Calculated properties

With PET-OMat-S+D3(BJ) (machine-learned potential), we obtain for zinc-blende CdSe (F-43m) an average volume per atom of 28.7 Å³ per atom. In the lab, CdSe (P63mc) shows a volume of 28.05 Å³/atom (diffraction).